Calculated properties

compound & symmetry & theory & volume [Å³ per atom] & measured \\
\hline
Hg3Sb2O6 & P-31m & r2SCAN+rVV10 & 22 & - \\
NaPdGa intermetallic & Pnma & r2SCAN meta-GGA & 19 & - \\
Li3PdSi2 & I41/amd & r2SCAN meta-GGA & 13 & - \\
WI2F6 & C2/m & optB86b-vdW & 23 & - \\
YHO & P-43m & r2SCAN meta-GGA & 13 & - \\
CsPbBi intermetallic & Imm2 & r2SCAN+rVV10 & 42 & - \\
Zr2SnO6 (zirconium tin oxide) & P312 & r2SCAN meta-GGA & 12 & - \\
Hg2SbF7 & C2/m & r2SCAN+D4 & 18 & - \\
K3NaPb4O6 (potassium sodium lead oxide) & R3 & r2SCAN meta-GGA & 21 & - \\
YCu2In intermetallic & P6_3/mmc & r2SCAN meta-GGA & 19 & YCu2In (Fm-3m): volume = 17.98 Å³/atom (diffraction) \\
NiSi (nickel silicide) & P-62m & r2SCAN meta-GGA & 13 & NiSi (Pnma): volume = 12.10 Å³/atom (diffraction) \\
Pd2CuZn intermetallic & P4/mmm & r2SCAN meta-GGA & 14 & - \\